Calculated properties

Calculations on EuCo2P2 (space group #139) with DFT-PBEsol yield a unit-cell edge length a of 3.805 Å, a unit cell dimension c of 9.664 Å, a D_calc of 7.873 g/cm3, an average nearest-neighbor distance ⟨dNN⟩ of 2.368 Å and a minimum nearest-neighbour distance of 2.215 Å. Experimentally, it has a = 3.76, c = 11.337 Å (ThCr2Si2-type tetragonal, 300 K, powder XRD).
With DFT-PBEsol, we obtain for the (110) La5Zn4Al surface (space group #123) (10.4 Å thick film) an E_surf of 0.87 J/m2.
Calculations on Mg2Zn2SnHg3Te8 (space group #5) with DFT-PBEsol yield an average volume per atom of 33.7 Å³/atom.
With vdW-DF2, we obtain for a (001)-oriented slab of Mg2Zr2Zn (slab thickness of about 10 Å, surface indexed in the ordered cell) a work function Φ of 3.17 eV.
With PBEsol+DMFT, we obtain for a neutral chromium monovacancy in Cr4GeSe8 (space group #216) (26-atom simulation cell) a largest persistent d-electron local moment in the paramagnet of 3.063 μB and a largest instantaneous d-shell magnetic moment of 3.318 μB.
Calculations on a selenium-on-sulfur substitution (next to 2 Au) in LaAuS2 (space group #7) (substituted fraction x = 1/16) with vdW-DF (remark: doubtful: it includes the strain energy of another functional's geometry) yield a substitution energy E_sub of 0.56 eV.
With TM, we obtain for a neutral Si vacancy in HfTa2Si2 (space group P4/mbm) (40-atom cell) a DOS near EF (about ±0.4 eV) of 0.325 states/eV per atom.
With PET-MAD-S 1.6 (machine-learned potential), we obtain for a tellurium-on-selenium substitution (6-fold site) in Ba3MgY3Se8 (space group #166) (substituted fraction x = 1/16) a substitution energy E_sub of 1.10 eV.
With DFT (r2SCAN), we obtain for a copper-on-cobalt substitution in Mn2CoZn (space group #99) (substituted fraction x = 1/8) a DOS near EF (about ±0.4 eV) of 0.696 states/eV per atom, a spin polarisation near the Fermi level of 23.73 %, a net μ_spin per cell of 49.93 μB and a largest atomic spin magnetic moment of 2.953 μB.
With DFT (LDA), we obtain for a vanadium-on-gallium substitution in gallium(II) sulfide (space group #166) (substituted fraction x = 1/14) a net μ_spin per cell of 2 μB and a largest atomic spin magnetic moment of 1.704 μB.
Calculations on ordered Cs0.5K0.5MgAs (space group #99) with hybrid DFT (HSE06) yield a K0 of 20 GPa.
With rVV10, we obtain for an isolated sheet of ScSiSe3 (space group #148) (4L) an IP of 6.26 eV.
Calculations on the (11-20) surface of LiUO3 (space group R3c) (10.8 Å film) with LDA+U yield an E_vac − E_CBM of 3.54 eV.
With DFT (r2SCAN), we obtain for a substitutional carbon atom in 2H-germanium (substituted fraction x = 1/48) a calculated occupied-unoccupied gap of 0.000 eV.
With DFT (r2SCAN), we obtain for the (001) RhSbS surface (space group #198) (12.0 Å thick film) an E_surf of 1.06 J/m2.
With r2SCAN+D3(BJ)-ATM, we obtain for TiClI2 (space group #63) a largest atomic spin magnetic moment of 0.872 μB.
Calculations on a neutral oxygen monovacancy (next to 5 Ba and 1 La) in Ba3LaO4 (space group #12) (32 atoms per supercell, pure elements as reference) with DFT (r2SCAN) yield a formation enthalpy of 6.73 eV.
Calculations on TiSi2C3 (space group #156) with PET-MAD-S 1.6+D3(BJ) (machine-learned potential) yield a K0 of 198 GPa.
With r2SCAN+SOC, we obtain for a selenium-on-tellurium substitution (6-fold site) in BaAgBiTe3 (space group #11) (with 16.7% selenium) a calculated largest energy gap near the Fermi level of 0.462 eV and a calculated occupied-unoccupied gap of 0.462 eV.
Calculations on the (110) Cs3Au2Br surface (space group #123) (5.9 Å thick film) with hybrid DFT (HSE06) yield an E_vac − E_CBM of 1.48 eV.
With vdW-DF-C09, we obtain for a neutral silicon antisite on the copper site in ScRhCuSi2 (space group #119) (25-atom simulation cell) a DOS near EF (about ±0.4 eV) of 0.496 states/eV per atom.
With DFT-PBEsol, we obtain for an aluminum-on-boron substitution (site 1 of 2) in β-tin tetraborate (substituted fraction x = 1/16) a calculated largest energy gap near the Fermi level of 3.480 eV and a calculated occupied-unoccupied gap of 3.480 eV.
With HSE12s, we obtain for the (001) BaMgAg surface (space group #62) (13.5 Å thick film) (remark: doubtful: it includes the strain energy of another functional's geometry) an E_surf of 0.51 J/m2.
Calculations on Sr2LaFeO6 (space group #225) with DFT (r2SCAN) (remark: not the ground state; doubtful: two programs disagree under PBEsol) yield an elastic constant C44 of -6.66 GPa.